Simulation summary

r²SCAN+rVV10 run on Cd1 Hg2 S4 Zn1 in #156, (11-20) facet, 4.0 Å film (remark: doubtful: it includes the strain energy of another functional's geometry) finished: surface energy γ = 0.35 J m-2
PET-OMAD-S (machine-learned potential) run on Mg2 S1 Te1 in #8 finished: Debye temperature (elastic) = 233.5 K
DFT-r2SCAN run on Ag1 S2 Sb1 in #62 finished: enthalpy of formation = -0.25 eV atom⁻¹ [lab value: Ag1 S2 Sb1 (phase not stated): formation enthalpy = -103 kJ/mol, or -0.267 eV/atom (298 K, EMF)]
rMS-RPBEl run on B1 Pd6 Y2 in #123, V_Pd^0 defect (14-fold site), 36-atom cell finished: mean density of states in a window of roughly ±0.4 eV centred on EF = 0.276 states/eV per atom
DFT-r2SCAN run on B3 Ba4 N6 Na1 in #229 finished: lattice parameter along the a axis = 7.913 Å [lab value: a = 7.917 Å (diffraction)]
PET-OMat-S+D3(BJ) (machine-learned potential) run on Ba1 Br2 H1 in #10, K_Ba defect (10-fold site), 1 in 8 finished: substitution energy = 3.29 eV
DFT-HSE06 run on Zr2InC in R-3m, Sn substituting for In, 1 in 7 finished: substitution energy = -0.37 eV
DFT-PBEsol run on In3AlN3As in P3m1, neutral As-on-In antisite (site 2 of 3), 32-atom cell, from the pure elements finished: E_f = 2.21 eV
vdW-DF2 run on Mg5 O8 Zn3 in #10, V_Mg^0 defect (site 2 of 3), 32-atom cell finished: net spin magnetic moment per cell = 1.975 μB, maximum local spin moment = 0.242 μB
rev-vdW-DF2 run on AuTlSb in Pna21, neutral Tl vacancy (site 2 of 2), 24-atom cell, from the pure elements (remark: doubtful: it includes the strain energy of another functional's geometry) finished: E_f = 0.75 eV
MACE-MPA-0 (machine-learned potential) run on Ir1 Nb1 Ta2 W1 in #42 finished: mixing energy relative to Ta2W2Ir and Ta2Nb2Ir in the I4/mmm structure = -15.44 meV atom⁻¹
DFT-HSE06 run on Ca2Ir4ZnP3 in P-4m2, neutral Ir vacancy (site 2 of 3), 30-atom cell, from the pure elements (remark: doubtful: it includes the strain energy of another functional's geometry) finished: E_f = 1.87 eV
DFT-HSE06 run on Br2 Hf1 I4 Tl2 in #12 finished: lattice parameter along the a axis = 13.55 Å, lattice parameter b = 8.189 Å, c lattice constant = 8.151 Å, density ρ = 5.727 g cm⁻³, average nearest-neighbor distance = 2.914 Å, β (conventional cell) = 126.5 °
N12 run on Au3 Cu4 Rh1 in #12, (100) facet, 8.0 Å film finished: electron work function = 4.49 eV
DFT-PBEsol run on Mo1 Ni8 in #139, (100) facet, 11.2 Å film (remark: doubtful: the cells may be in different spin or electronic states, so their differences needn't come from the stated change) finished: electron work function = 4.93 eV
DFT-HSE06 run on Ti5S4 in I4/m finished: mean density of states in a window of roughly ±0.4 eV centred on EF = 0.536 states/eV per atom